BaCuNiSb2 [I-4m2] | GGA-PBE | volume per atom: 23.8 Å³ per atom
Mn3NF12 [Im-3m] | PBE+U | volume per atom: 14.0 Å³ per atom
Sn3SiO8 [R-3], +3% uniaxial strain along [11-20], other dimensions held | vdW-DF-cx | elastic strain energy: 10.64 meV per atom | uniaxial stress (tension positive): 10.43 GPa
WO3 [P21/c] | DFT-LDA | volume per atom: 13.0 Å³ per atom [measured: WO3 (P4/nmm): volume 13.83 Å³/atom (diffraction)]
LiAsSe2 [C2/m], started as C2/m | GGA-PBEsol | lattice parameter a: 7.697 Å | lattice constant b: 7.680 Å | cell length c: 5.567 Å | volumetric mass density: 4.848 g/cc | average distance from each atom to its closest neighbor: 2.493 Å | lattice parameter β (conventional cell): 93.23 degrees
Ba2HgB2O6 [R-3m] | GGA-PBE | direction-averaged hole mass m_h (harmonic mean): 1.440 m_0
La2NiSiS6 [P4/mmm] | DFT-LDA | density of states within about 0.2 eV of the Fermi energy: 0.361 states/eV per atom
LiPbSi [P63/mmc] | GGA-PBEsol | ΔE_f: 0.09 eV atom⁻¹
InAl2N3 [Cm], +3% biaxial strain in the (010) plane | PBE+D3(BJ) | calculated smallest direct gap: 1.253 eV
CdI2, two-dimensional crystal, +1.6% biaxial strain in its plane | PBE+D3 | elastic strain energy: 3.061 meV per atom | mean in-plane 2D stress (positive = tensile): 0.570 N/m
ZrSiC2 [P63mc] | SevenNet-0 (machine-learned potential) | Hill shear modulus: 64.59 GPa | E_VRH: 174.3 GPa | elastic stiffness constant C11: 303.9 GPa | elastic stiffness constant C12: 148.1 GPa | elastic stiffness constant C13: 146.9 GPa | elastic stiffness constant C33: 250.2 GPa
CsLi3S2 [P-3m1], +2% biaxial strain in the (0001) plane, other dimensions held | r2SCAN+SOC | CBM effective mass: 0.45 m_0